Simulation summary

We ran DFT-PBEsol on PtZn3 (I4/mmm) and found that its calculated band gap Eg is 0.00 eV.
When ScZnCoGa (F-43m) is calculated with WC, the calculated band gap Eg is 0.00 eV.
We ran DFT (LDA) on NbSbP2O10 (P4mm) (+1.6% biaxial strain in the (001) plane) and found that its calculated band gap Eg is 1.09 eV.
When Ge2Si7C (R3m) is calculated with DFT-PBEsol, the calculated band gap Eg is 0.00 eV.
In experiments on unstrained CuCNS (P63mc), the band gap is 3.6 eV. When CuCNS (P63mc) (+1.8% shear strain between [0001] and [1-100]) is calculated with DFT (LDA), the calculated band gap Eg is 2.20 eV.
Experimentally, unstrained WS2 (P63/mmc) has a band gap of 1.4 eV (bulk, indirect). We ran HSE06+D3(BJ) on 2H-WS2 (P63/mmc) (+3% uniaxial strain along [11-20], other dimensions held) and found that its calculated band gap Eg is 1.34 eV.
When AuAg2In (I4/mmm) is calculated with AM05, the calculated band gap Eg is 0.00 eV.
When TiRe2Mo (Fm-3m) is calculated with DFT-HSE06, the calculated band gap Eg is 0.00 eV.
When scheelite-type YAsO4 (I41/a) is calculated with r2SCANh, the calculated band gap Eg is 6.02 eV.
We ran mBEEF on La3GaO (Pm-3m) (on the lattice of La3AlO) and found that its calculated band gap Eg is 0.00 eV.
As measured, CdAl2Se4 (I-4) has an optical gap of 2.95 eV (assuming a direct transition, at room temperature, by optical transmittance and reflectance, on a single crystal). We ran DFT-HSE06 on CdAl2Se4 (I-42m) and found that its calculated band gap Eg is 2.70 eV.
We ran HSE06+D3(BJ) on Sc6S2Se2Te5 (C2/m) and found that its calculated band gap Eg is 1.16 eV.
When Sc5YO9 (P31m) is calculated with r2SCAN+D3(BJ), the calculated band gap Eg is 4.06 eV.
We ran RS-DDH on BaSrCaTeO6 (Cm) and found that its calculated band gap Eg is 6.16 eV.
When GaAl4N5 (I-4) is calculated with LAK, the calculated band gap Eg is 4.41 eV.
When Mg2Cd5S7 (R3m) is calculated with DFT-HSE06, the calculated band gap Eg is 2.48 eV.
We ran MS2 on PbCl2F (I4/mmm) and found that its calculated band gap Eg is 1.07 eV.
We ran LAK on PdAu2Zn2 (R-3m) (at 4.5 GPa) and found that its calculated band gap Eg is 0.00 eV.
When CaBr2Cl2 (P-1) is calculated with DFT-r2SCAN, the calculated band gap Eg is 2.66 eV.
We ran r2SCAN+D4 on K2InLiTeSe (I212121) and found that its calculated band gap Eg is 0.44 eV.
When ZrTiB4 (P6/mmm) is calculated with DFT-HSE06, the calculated band gap Eg is 0.00 eV.
We ran r2SCAN+D3(BJ)-ATM on AlPOTeSe2 (P1) and found that its calculated band gap Eg is 1.60 eV.
When Al2NP (P3m1) (-0.5% biaxial strain in the (0001) plane) is calculated with BLYP (remark: doubtful: the gap is so narrow that the bands may be crossed or inverted), the calculated band gap Eg is 0.03 eV.
We ran DFT-HSE06 on B2PAs (P-4m2) (at 4 GPa) and found that its calculated band gap Eg is 1.77 eV.
When La6InAgZn4 (I4/mmm) (+1.2% uniaxial strain along [001]) is calculated with HSE12, the calculated band gap Eg is 0.00 eV.
We ran DFT-r2SCAN on ZrPtO4 (I41md) (on the lattice of TiPtO4) and found that its calculated band gap Eg is 1.87 eV.
When Cs2MgH4 (I4/mmm) (-1.2% biaxial strain in the (100) plane) is calculated with DFT-PBEsol, the calculated band gap Eg is 2.87 eV.
When Bi2SO6 (Ccce) is calculated with DD-RSH-CAM+SOC, the calculated band gap Eg is 3.91 eV.
We ran HSE03+SOC on BaAu2Bi2 (P21/m) and found that its calculated band gap Eg is 0.00 eV.
When WNbC2 (Amm2) is calculated with DFT-HSE06, the calculated band gap Eg is 0.00 eV.
When Pb5Ge3Si2 (R3m) is calculated with DFT-HSE06, the calculated band gap Eg is 0.00 eV.
When Mg2NbN3 (Cmcm) is calculated with DD-r2SCANH, the calculated band gap Eg is 2.98 eV.